Simulation summary

* trigonal IrO₆RuSr in P312, neutral native Sr interstitial, 27 atoms per supercell: HSE06 (remark: doubtful) calculated largest eigenvalue gap in the neighborhood of the Fermi level 1.489 eV, calculated occupied-unoccupied gap 1.489 eV, net spin magnetisation per cell 5 μB, maximum local spin moment 2.015 μB
* tetragonal BCuS₂ in I-42d, substitutional Au impurity at the Cu site, 1/8 substitution: PBE0 calculated largest eigenvalue gap in the neighborhood of the Fermi level 3.499 eV, calculated occupied-unoccupied gap 3.499 eV; vs experiment: BCuS2 (I-42d): optical gap 3.61 eV (at an unstated temperature, by diffuse reflectance, on a powder)
* orthorhombic Mg₂O₄Ti in Pbam, substitutional Nb impurity at the Ti site, 1/4 substitution: r2SCAN0 calculated largest eigenvalue gap in the neighborhood of the Fermi level 4.095 eV, calculated occupied-unoccupied gap 0.000 eV
* rhombohedral GaS in R-3m: MN12-SX calculated largest eigenvalue gap in the neighborhood of the Fermi level 2.513 eV, calculated occupied-unoccupied gap 2.513 eV; vs experiment: GaS (3-layer polytype, R-3m): band gap 2.55 eV (film, room-temperature photoluminescence)
* RbLiCrO4 in P63, Zn substituting for Li, 1 in 6: DD-r2SCANH calculated largest eigenvalue gap in the neighborhood of the Fermi level 3.715 eV, calculated occupied-unoccupied gap 1.050 eV, net spin magnetisation per cell 1 μB, maximum local spin moment 0.423 μB
* rhombohedral Bi₂CaO₆Zr in R3, neutral missing Bi atom (site 1 of 2), 30 atoms per supercell: r2SCAN+rVV10 (remark: doubtful) calculated largest eigenvalue gap in the neighborhood of the Fermi level 1.741 eV
* orthorhombic AuCsTe₂Zn in Cmme, substitutional Hg impurity at the Au site, doped with 25% mercury: HSE06 calculated largest eigenvalue gap in the neighborhood of the Fermi level 1.123 eV, calculated occupied-unoccupied gap 0.000 eV
* In3GaTeSe3 in R3m, Si substituting for Ga, 1 in 4: HSE06+D3(BJ) calculated largest eigenvalue gap in the neighborhood of the Fermi level 0.360 eV, calculated occupied-unoccupied gap 0.000 eV
* orthorhombic O₃SeZn in Pnma, substitutional Bi impurity at the Zn site, 1/8 substitution: PBEsol calculated largest eigenvalue gap in the neighborhood of the Fermi level 2.393 eV, calculated occupied-unoccupied gap 0.000 eV
* orthorhombic Lu₂O₇TaY in Cmcm, substitutional Cd impurity at the Lu site, 1/8 substitution: PBEsol (remark: doubtful: the moment doesn't fit the electron count, so bands are partly filled on this k-mesh) calculated largest eigenvalue gap in the neighborhood of the Fermi level 3.352 eV, calculated occupied-unoccupied gap 0.000 eV
* SrCuSF in P4/nmm, Bi substituting for S, 1 in 8: r2SCAN calculated largest eigenvalue gap in the neighborhood of the Fermi level 1.414 eV, calculated occupied-unoccupied gap 0.000 eV; vs experiment: undoped SrCuSF (P4/nmm): band gap 3.1 eV
* orthorhombic MgN₂Si, substitutional Au impurity at the Si site, doped with 12.5% gold: HSE06 calculated largest eigenvalue gap in the neighborhood of the Fermi level 2.453 eV, calculated occupied-unoccupied gap 1.502 eV, net spin magnetisation per cell 3 μB, maximum local spin moment 0.742 μB; vs experiment: undoped MgN2Si (Pna21): band gap 5.6 eV (X-ray emission and absorption)
* monoclinic MoSSe₃W in P2/m: HSE03 calculated largest eigenvalue gap in the neighborhood of the Fermi level 1.162 eV, calculated occupied-unoccupied gap 1.162 eV
* Zn7S3Te4 in Imm2, neutral S vacancy (site 2 of 2), 28-atom cell: HSE06 calculated largest eigenvalue gap in the neighborhood of the Fermi level 1.660 eV, calculated occupied-unoccupied gap 1.660 eV
* tetragonal O₆Ta₂V in P4₂/mnm, substitutional W impurity at the Ta site, 1/8 substitution: HSE06 (remark: not the ground state; doubtful) calculated largest eigenvalue gap in the neighborhood of the Fermi level 0.909 eV, calculated occupied-unoccupied gap 0.909 eV, net spin magnetisation per cell 11 μB, maximum local spin moment 2.546 μB
* monoclinic Pb₅Se₂Sn₂Te₅ in Cm, substitutional Li impurity at the Pb site (site 2 of 5), 1/15 substitution: HSE06 calculated largest eigenvalue gap in the neighborhood of the Fermi level 0.795 eV, calculated occupied-unoccupied gap 0.000 eV
* monoclinic HgO in C2/c: r2SCANh calculated largest eigenvalue gap in the neighborhood of the Fermi level 2.330 eV, calculated occupied-unoccupied gap 2.330 eV; vs experiment: HgO (montroydite, Pnma): band gap 1.9 eV
* monoclinic Al₆AsN₂P₃ in Cm, substitutional O impurity at the N site (site 1 of 2), 1/6 substitution: HISS (remark: doubtful) calculated largest eigenvalue gap in the neighborhood of the Fermi level 0.872 eV
* Ga8Te4SeS3 in Pm, neutral Ga interstitial, 32-atom cell: r2SCAN+D3(BJ) calculated largest eigenvalue gap in the neighborhood of the Fermi level 0.870 eV, calculated occupied-unoccupied gap 0.000 eV
* GeSi4O10 in Cm: HSE06 calculated largest eigenvalue gap in the neighborhood of the Fermi level 7.017 eV, calculated occupied-unoccupied gap 7.017 eV
* Ag2Cu2TiS4 in I-42m, Se substituting for S, 1 in 16: HSE06 calculated largest eigenvalue gap in the neighborhood of the Fermi level 2.450 eV, calculated occupied-unoccupied gap 2.450 eV
* orthorhombic Ag₂CdS₄Si in Pmn2₁, substitutional Ge impurity at the Si site, 1/4 substitution: HSE06 calculated largest eigenvalue gap in the neighborhood of the Fermi level 2.105 eV, calculated occupied-unoccupied gap 2.105 eV; vs experiment: undoped Ag2CdS4Si (Pmn21): band gap 2.56 eV (powder, diffuse reflectance)
* monoclinic Ag₂SnTe₃ in Cc, substitutional As impurity at the Te site (site 3 of 3), 1/18 substitution: HSE06 calculated largest eigenvalue gap in the neighborhood of the Fermi level 0.298 eV, calculated occupied-unoccupied gap 0.000 eV; vs experiment: undoped Ag2SnTe3 (phase not stated): band gap 0.08 eV (thermal gap, transport)
* Hg2Zn3Se3Te2 in Cm, Fe substituting for Zn (site 1 of 3), 1 in 9: HSE12 calculated largest eigenvalue gap in the neighborhood of the Fermi level 1.052 eV, calculated occupied-unoccupied gap 1.052 eV, net spin magnetisation per cell 4 μB, maximum local spin moment 3.590 μB
* orthorhombic Ga₂O₄Sr in Ama2, substitutional N impurity at the O site (site 1 of 3), 1/24 substitution: r2SCAN+D3(BJ)-ATM calculated largest eigenvalue gap in the neighborhood of the Fermi level 1.687 eV, calculated occupied-unoccupied gap 1.391 eV; vs experiment: undoped Ga2O4Sr (phase not stated): optical gap 4.7 eV (optical absorption)
* Mg3Nb6O11 in P-3m1, Sr substituting for Mg (4-fold site), 1 in 6: DD-r2SCANH calculated largest eigenvalue gap in the neighborhood of the Fermi level 1.451 eV, calculated occupied-unoccupied gap 1.451 eV
* orthorhombic AsPSnZn in I2₁2₁2₁, substitutional Se impurity at the As site, 1/8 substitution: r2SCAN calculated largest eigenvalue gap in the neighborhood of the Fermi level 0.615 eV, calculated occupied-unoccupied gap 0.000 eV
* monoclinic LaO₄Sb in C2/c: HSE06 calculated largest eigenvalue gap in the neighborhood of the Fermi level 4.071 eV, calculated occupied-unoccupied gap 4.071 eV
* NiZrF6 in R-3: HSE06 calculated largest eigenvalue gap in the neighborhood of the Fermi level 6.267 eV, calculated occupied-unoccupied gap 6.267 eV, maximum local spin moment 1.809 μB
* trigonal CaFeO₆Te in P312, neutral interstitial H atom, 27 atoms per supercell: r2SCAN0 (remark: doubtful) calculated largest eigenvalue gap in the neighborhood of the Fermi level 1.718 eV
* orthorhombic Bi₂F₂OS in Pmc2₁: LDA calculated largest eigenvalue gap in the neighborhood of the Fermi level 2.246 eV, calculated occupied-unoccupied gap 2.246 eV
* HgZn2S3 in Cm, As substituting for S (next to 2 Hg and 2 Zn), 1 in 15: PBEsol (remark: doubtful: it relaxed to a cell whose proportions differ from the given one's by over 8%) calculated largest eigenvalue gap in the neighborhood of the Fermi level 0.588 eV, calculated occupied-unoccupied gap 0.000 eV